First-principles data

compound, space group, system, experiment, theory, remark, result
B3 aluminum phosphide, -, constrained to the GaP lattice, -, WC, -, mean electron mass 0.32 m_e
rock-salt nickel oxide, -, -, "shear modulus = 84 GPa (298 K, fully dense), Young's modulus = 231.9 GPa (single crystal, 298 K), C11 = 334 GPa (read from graph), C12 = 125 GPa, C44 = 105 GPa (NaCl-type, 296 K), Poisson's ratio = 0.28 (single crystal, 298 K)", PET-OMat-S (machine-learned potential), not the ground state, shear modulus (Hill average) 89.92 GPa; Young's modulus (Hill average) 230.7 GPa; elastic constant C11 326.6 GPa; elastic constant C12 102.3 GPa; elastic constant C44 77.55 GPa; Poisson's ratio (Hill average) 0.283
IrWO5, Amm2, -, -, PET-MAD-S 1.6 (machine-learned potential), -, shear modulus (Hill average) 87.03 GPa; Young's modulus (Hill average) 229.3 GPa; Poisson's ratio (Hill average) 0.317; longitudinal speed of sound in a polycrystal 6.249 km/s; transverse speed of sound in a polycrystal 3.234 km/s; elastic Debye temperature 458.4 K
CrSe₂Ti, P-3m1, -, -, PET-OMat-S (machine-learned potential), -, lowest optical phonon at the zone centre (negative if imaginary) 158.8 cm⁻¹
zinc-blende indium arsenide, F-43m, "biaxial ε∥ = +1.2%, (111) plane", -, PBEsol+D3(BJ), -, "energy relative to the unstrained cell 2.841 meV/atom; mean in-plane stress, positive in tension 1.368 GPa"
BaHf₂O₆Sr, Cmmm, uniaxial [100] strain of +1.5%, -, PBE, -, computed band gap 3.57 eV
rock-salt titanium nitride, -, -, volume = 9.51 Å³/atom (diffraction), r²SCAN, -, volume 9.5 Å³/atom
HfGeO4, Cmmm, +5.4% shear strain between [001] and [100], -, r²SCAN, -, computed band gap 2.23 eV